First-principles data

Task: estimate the rVV10 result for TmPO4 (space group #141).
Answer: formation energy -3.17 eV/atom
In the lab, it shows a formation enthalpy of -1965 kJ/mol (powder, 298.15 K, oxide-melt solution calorimetry).